Computed values

Tl2O3 [Ia-3] | HSE06 hybrid DFT | volume per atom 15 Å³/atom [measured: volume = 14.65 Å³/atom (diffraction)]
C40 TaSi2 [P6422] | AM05 | volume per atom 14 Å³/atom [measured: volume = 14.47 Å³/atom (diffraction)]